compound; symmetry; method; shear modulus μ [GPa]; tensile modulus [GPa]; observed
Zr3CoSi3; Cmcm; r2SCAN meta-GGA; 115; 281; -
R-MnO2; -; r²SCAN+rVV10; 90; 226; -
Ag2Pt2Ti2O9; P-3c1; r2SCAN meta-GGA; 23; 65; -
Li2Mg(CO3)2·2H2O; P21/c; r²SCAN+rVV10; 34; 86; -
Ba3HfO5; I4/mcm; r2SCAN meta-GGA; 34; 86; -
Bi2Zr5O13; P21/c; r2SCAN meta-GGA; 60; 153; -
LiLaCo26Ni14Al4B12; R3m; r2SCAN meta-GGA; 97; 252; -
Y2PdSn6; Cmmm; r2SCAN meta-GGA; 38; 97; -
MoN; Cmce; r2SCAN meta-GGA; 193; 487; MoN (P63mc): shear modulus = 190 GPa (ultrasonic sound velocities)
Y3Pt5Se; Pmmn; r2SCAN meta-GGA; 35; 97; -
TaAs2; C2/m; r2SCAN meta-GGA; 105; 254; -
Hf2AlSi3; Amm2; r2SCAN meta-GGA; 98; 236; -